Task: estimate the B3PW91 result for YInAl₂N₄ in I4̄, tetragonal.
Answer: calculated minimum direct energy gap 3.759 eV

In the lab, unstrained HgCdC4N4S4 (I-4) shows a band gap of 3.27 eV.
Task: estimate the TASK result for HgCdC₄N₄S₄ in I4̄, tetragonal (ε_[100] = -1.5%, uniaxial).
Answer: calculated minimum direct energy gap 3.352 eV

Task: estimate the DFT-LDA result for Mo₂SSe₂Te in R3m, rhombohedral (under biaxial strain of +2.4% in the (0001) plane) (remark: doubtful: the gap is so narrow that the bands may be crossed or inverted).
Answer: calculated minimum direct energy gap 0.509 eV

Q: What does hybrid DFT (HSE06) give for LiAgGa₂Te₄ in I4̄, tetragonal?
A: The calculated minimum direct energy gap is 1.902 eV.

Task: estimate the hybrid DFT (HSE06) result for KCuGaBO₄ in I4̄, tetragonal.
Answer: calculated minimum direct energy gap 3.114 eV

Q: What does HISS give for LuNbO4 in Cmcm?
A: The calculated minimum direct energy gap is 6.636 eV.

Task: estimate the evGW0@r2SCAN result for Pb2Mg2S3Se in Pmm2.
Answer: calculated minimum direct energy gap 1.737 eV

Task: estimate the EV93 result for Mg₂Cd₄S₃Se₃ in P2/m, monoclinic.
Answer: calculated minimum direct energy gap 1.028 eV

Q: What does hybrid DFT (HSE06) give for MgCdTe₂ in P4̄m2, tetragonal?
A: The calculated minimum direct energy gap is 2.302 eV.

Task: estimate the LAK result for Sn₂HfSiO₆ in R3, rhombohedral.
Answer: calculated minimum direct energy gap 3.552 eV

Task: estimate the PBE0-1/3 result for MgV₂O₆ in C2/m, monoclinic (ε_[100] = -1.2%, uniaxial) (remark: doubtful: a label or description may not fit the structure that was computed).
Answer: calculated minimum direct energy gap 5.908 eV

Task: estimate the hybrid DFT (HSE06) result for Sr₅MgS₆ in C2/m, monoclinic (ε_[010] = +1.2%, uniaxial).
Answer: calculated minimum direct energy gap 4.003 eV, ΔE vs. the undeformed cell 0.898 meV atom⁻¹ and axial stress under uniaxial loading (tensile positive) 0.925 GPa